Calculated properties

| crystal | space group | system | theory | remark | formation energy from the elements [eV/atom] | experiment |
|---|---|---|---|---|---|---|
| Al5CuPtSr | Imm2 | - | rev-vdW-DF2 | doubtful: it includes the strain energy of another functional's geometry | -0.58 | - |
| Al4Se5S | Cm | - | DFT-HSE06 | - | -1.02 | - |
| SiGe2Sb3Te9 | Cm | - | r2SCAN+rVV10 | doubtful: it includes the strain energy of another functional's geometry | -0.04 | - |
| MgCdTeSe | Cc | - | DFT-HSE06 | - | -0.95 | - |
| NiPt2Te6 | P-31m | - | DFT-PBEsol | doubtful: two programs disagree under PBEsol | -0.31 | - |
| Al2Cd5ZnPt8 | Amm2 | - | DFT-PBEsol | - | -0.50 | - |
| HfCuInS3 | P21/m | - | DFT-PBEsol | - | -0.97 | - |
| Bi2In3Ca | C2/c | - | DFT-r2SCAN | - | -0.28 | - |
| ZnCd3Te4 | Pmc21 | - | DFT-HSE06 | - | -0.59 | - |
| Ga3AlCu4Se2Te6 | P1 | - | BLYP+D3 | doubtful: it includes the strain energy of another functional's geometry | -0.33 | - |
| In2ZnLa3 | P4/mmm | - | WC | - | -0.40 | - |
| MnFe3Co2 | Cmmm | - | PET-OMat-S (machine-learned potential) | - | -0.02 | - |
| V2Al3 | P4132 | - | DFT-PBEsol | - | -0.14 | - |
| γ-trisilicon tetranitride | Fd-3m | - | DFT-r2SCAN | - | -1.12 | formation enthalpy -776 kJ/mol, or -1.149 eV/atom (powder, oxide melt drop solution calorimetry) |
| FeMn5 | P-6m2 | - | WC | doubtful: it includes the strain energy of another functional's geometry | 0.05 | - |
| HRhS2 | Pmn21 | - | TPSS | doubtful: it includes the strain energy of another functional's geometry | -0.27 | - |
| Ca2Ag3In2 | C2/m | - | SCAN+rVV10 | doubtful: it includes the strain energy of another functional's geometry | -0.36 | - |
| PtLaMg2 | Cmcm | - | DFT-HSE06 | doubtful: it includes the strain energy of another functional's geometry | -0.79 | - |
| InAuSc | P63/mmc | - | DFT-PBEsol | - | -0.67 | - |
| Ni7Pd5 | Cmmm | - | PET-OMat-S (machine-learned potential) | - | 0.04 | - |
| SnPd8Pt2 | C2/m | - | r2SCAN+rVV10 | - | -0.22 | - |
| InCuPdHf | F-43m | - | WC | doubtful: it includes the strain energy of another functional's geometry | -0.48 | - |
| Sn3TaS6Se2 | Pm | nanosheet, 1 layer | r2SCAN+D3(BJ) | - | -0.61 | - |
| Al2SbAs | Cmmm | - | PET-OMAD-S (machine-learned potential) | - | -0.20 | - |